| formula | space group | case | experiment | method | remark | calculated band gap Eg [eV] |
|---|---|---|---|---|---|---|
| trigonal Fe2Te | P-3m1 | freestanding sheet, 1 layer | - | HSE06+D3(BJ) | - | 0.00 |
| rhombohedral CdAlAsSe | R3m | - | - | r²SCAN+D4 | - | 1.61 |
| BaMg2O3 | Immm | (100) surface, 5.3 Å film | - | hybrid DFT (HSE06) | - | 3.17 |
| tetragonal BaCo2Ge2 | I4/mmm | (100) surface, 7.9 Å film | - | DFT (r2SCAN) | - | 0.00 |
| monoclinic LiVTiSe4 | Cm | - | - | hybrid DFT (HSE06) | - | 0.00 |
| PtGaAl4 | I41/amd | - | - | hybrid DFT (HSE06) | - | 0.00 |
| orthorhombic SrRhZn | Pnma | (110) surface, 7.7 Å film | - | HSEsol+SOC | - | 0.00 |
| rhombohedral Zn3CdSTe3 | R3m | - | - | hybrid DFT (HSE06) | - | 1.74 |
| AgMnO2 | C2/m | - | band gap = 1.43 eV (powder, indirect optical transition) | hybrid DFT (HSE06) | not the ground state | 1.90 |
| MgGa3 | Pm-3m | (111) surface, 9.5 Å film | - | BEEF-vdW | - | 0.00 |
| monoclinic CdAl4As4Se | Cm | - | - | B1WC | - | 2.30 |
| triclinic Hf2Nb2TaTi3C8 | P1 | - | - | DFT (LDA) | - | 0.00 |
| monoclinic Fe3Pt4Ni2 | C2/m | (100) surface, 3.9 Å film | - | hybrid DFT (HSE06) | - | 0.00 |
| TaWSi4 | P4/mmm | (110) surface, 6.8 Å film | - | DFT (r2SCAN) | - | 0.00 |
| Ti2InN | - | slab cut parallel to the (11-20) plane, about 9 Å thick (on the ordered crystal's own axes), with Sc for the outermost In | - | hybrid DFT (HSE06) | - | 0.00 |
| tetragonal CuSn4 | P4/nbm | (101) surface, 4.3 Å film | - | DFT (r2SCAN) | - | 0.00 |
| Pt8PdAl2 | C2/m | - | - | optB88-vdW | - | 0.00 |
| Pt2PdNi3 | P3m1 | (11-20) surface, 8.0 Å film | - | hybrid DFT (HSE06) | - | 0.00 |
| tetragonal YVSe4 | I41/a | - | - | hybrid DFT (HSE06) | - | 0.91 |
| tetragonal RuZn4 | I4/m | (110) surface, 4.4 Å film | - | HISS | - | 0.00 |
| tetragonal Rb2TeBr6 | I4/m | - | Rb2TeBr6 (Fm-3m): band gap = 2.19 eV (experimental optical value tabulated in a review) | hybrid DFT (HSE06) | - | 2.84 |
| TiTa4Mo5 | P4/mmm | (110) surface, 9.0 Å film | - | HISS | - | 0.00 |
| La3NiSn | P63/mmc | (10-10) surface, 6.4 Å film | - | hybrid DFT (HSE06) | - | 0.00 |
| Na6CdGe2 | C2/m | (010) surface, 5.2 Å film | - | vdW-DF-cx | - | 0.00 |
| orthorhombic AgPb4 | Ccce | - | - | DFT (r2SCAN) | - | 0.00 |
| Ba4Cu3 | C2/m | - | - | DFT (r2SCAN) | - | 0.00 |
| tetragonal MgCdHg2S4 | P-4m2 | - | - | hybrid DFT (HSE06) | - | 1.62 |
| cubic ErPtSb | F-43m | - | - | hybrid DFT (HSE06) | doubtful | 0.61 |
| InAl3As4 | P3m1 | - | - | N12-SX | - | 1.97 |
| monoclinic Ba5Bi2O2 | C2/m | (010) surface, 8.3 Å film | - | hybrid DFT (HSE06) | - | 0.22 |
| Hf3MnN | Cmcm | - | - | HISS | - | 0.00 |
| monoclinic AuSn4Sb | C2/c | - | - | HISS | - | 0.00 |